Calculated properties

DFT (LDA) gives ordered In<sub>0.6</sub>Al<sub>0.4</sub>N in Imm2, orthorhombic (remark: doubtful: it includes the strain energy of another functional's geometry) an energy of formation of -0.8 eV per atom.
As measured, InSe (R3m) has a formation enthalpy of -118 kJ/mol (at 298 K). DFT (LDA) predicts that InSe in R3m, rhombohedral has an energy of formation of -0.5 eV per atom.